{"formula": "trigonal MgSc2GaZrN5", "sg": "P3m1", "xc": "r²SCAN", "volume [Å³/atom]": 11.6}
{"formula": "orthorhombic MgVSiO4", "sg": "Imma", "xc": "r2SCAN+U", "volume [Å³/atom]": 9.9}
{"formula": "Mo6CrRe2C9", "sg": "P-62m", "xc": "r²SCAN", "volume [Å³/atom]": 10.0}
{"formula": "Y4Co19Ir", "sg": "Imm2", "xc": "r²SCAN", "volume [Å³/atom]": 14.0}
{"formula": "orthorhombic Ba4CoFeN4", "sg": "Pnma", "xc": "r²SCAN", "volume [Å³/atom]": 22.1}
{"formula": "orthorhombic LaCoHf2N4", "sg": "Pmma", "xc": "r²SCAN", "volume [Å³/atom]": 12.3}
{"formula": "orthorhombic MgGa2GeO6", "sg": "Imma", "xc": "r²SCAN", "volume [Å³/atom]": 10.3}
{"formula": "tetragonal ScBP2", "sg": "I-42d", "xc": "r²SCAN", "volume [Å³/atom]": 15.3}
{"formula": "triclinic CaCuNiTe3", "sg": "P1", "xc": "r²SCAN", "volume [Å³/atom]": 25.7}
{"formula": "orthorhombic TiPd3Si3", "sg": "Cmcm", "xc": "r²SCAN", "volume [Å³/atom]": 14.5}
{"formula": "trigonal SrCu2Sn2Bi4", "sg": "P3m1", "xc": "r²SCAN", "volume [Å³/atom]": 32.4}
{"formula": "orthorhombic MoNi4P", "sg": "Cmcm", "xc": "r²SCAN", "volume [Å³/atom]": 11.4}
{"formula": "tetragonal Li5Cd4In2VS12", "sg": "P-4", "xc": "r²SCAN", "volume [Å³/atom]": 22.9}
{"formula": "triclinic In2CrTe6", "sg": "P-1", "xc": "r2SCAN+rVV10", "volume [Å³/atom]": 29.9}
{"formula": "cubic GeV4S8", "xc": "r²SCAN", "volume [Å³/atom]": 18.1}
{"formula": "Pb2TiO4", "sg": "Cmc21", "case": "no spin", "xc": "r2SCAN+U+rVV10", "volume [Å³/atom]": 14.6}
{"formula": "tetragonal SnIr2O7", "sg": "P42/mmc", "xc": "r2SCAN+rVV10", "volume [Å³/atom]": 13.0}
{"formula": "Ti4Mn6AlGe", "sg": "R-3m", "xc": "r²SCAN", "volume [Å³/atom]": 14.5}
{"formula": "LaPdSb", "sg": "F-43m", "xc": "r²SCAN", "volume [Å³/atom]": 26.6}
{"formula": "tetragonal FeAgAl2", "sg": "P4/mmm", "xc": "r²SCAN", "volume [Å³/atom]": 14.0}
{"formula": "tetragonal Cu2GaAlS4", "sg": "I-42m", "xc": "r²SCAN", "volume [Å³/atom]": 18.4}
{"formula": "Bi4B18SeS17", "sg": "P-3m1", "xc": "r2SCAN+rVV10", "volume [Å³/atom]": 17.3}
{"formula": "Ta4Si3", "sg": "P-31m", "xc": "r²SCAN", "volume [Å³/atom]": 15.6}
{"formula": "hexagonal ScHgAl", "sg": "P63/mmc", "xc": "r²SCAN", "volume [Å³/atom]": 19.6}
{"formula": "monoclinic Ti2O3(SO4)", "sg": "C2", "xc": "r2SCAN+rVV10", "volume [Å³/atom]": 10.9}
{"formula": "triclinic TaC2O6", "sg": "P1", "xc": "r2SCAN+rVV10", "volume [Å³/atom]": 14.3}
{"formula": "orthorhombic NaBaB11C", "sg": "Imm2", "xc": "r2SCAN+rVV10", "volume [Å³/atom]": 10.3}
{"formula": "MgCo6P4", "sg": "P-6m2", "xc": "r²SCAN", "volume [Å³/atom]": 11.2, "experiment": "volume = 11.62 Å³/atom (diffraction)"}
{"formula": "CuPtMo2S6", "sg": "R-3m", "xc": "r2SCAN+rVV10", "volume [Å³/atom]": 17.3}
{"formula": "tetragonal chromous oxide", "sg": "P42/mmc", "xc": "r2SCAN+U", "volume [Å³/atom]": 11.8}
{"formula": "tetragonal CuGa2PN4", "sg": "I-42m", "xc": "r²SCAN", "volume [Å³/atom]": 10.4}
{"formula": "monoclinic BiCu4O3", "sg": "P21/c", "xc": "r2SCAN+rVV10", "volume [Å³/atom]": 13.2}